Computed values

Q: What does DFT-PBE give for W2MoO9 [P-3m1]?
A: The volume is 14 Å³/atom.

Q: What does GFN1-xTB (tight binding) give for rhombohedral ordered GaP$_{0.2}$As$_{0.8}$ [R3m]?
A: The volume is 24 Å³/atom.

Task: estimate the MACE-MPA-0 (machine-learned potential) result for CoNi2Fe2 [I4/mmm].
Answer: volume 12 Å³/atom

Q: What does rev-vdW-DF2 give for tetragonal Cu$_3$SSe$_2$ [P4/nmm]?
A: The volume is 18 Å³/atom.

Task: estimate the Stillinger-Weber (force field) result for orthorhombic Zn$_5$SSe$_3$Te [Imm2] ((001) plane strained biaxially by +1.6%).
Answer: volume 24 Å³/atom

Q: What does PBE+D3 give for hexagonal ordered In$_{0.5}$Ga$_{0.5}$S [P-6m2] (uniaxial strain ∥ [0001]: -1.5%)?
A: The volume is 24 Å³/atom.

In experiments on SiO2 (P6222), the volume is 13.23 Å³/atom (diffraction).
Q: What does TPSS give for hexagonal silicon dioxide [P6$_2$22]?
A: The volume is 14 Å³/atom.

Q: What does DFT-PBE give for monoclinic HgSb$_4$ [P2$_1$/c]?
A: The volume is 34 Å³/atom.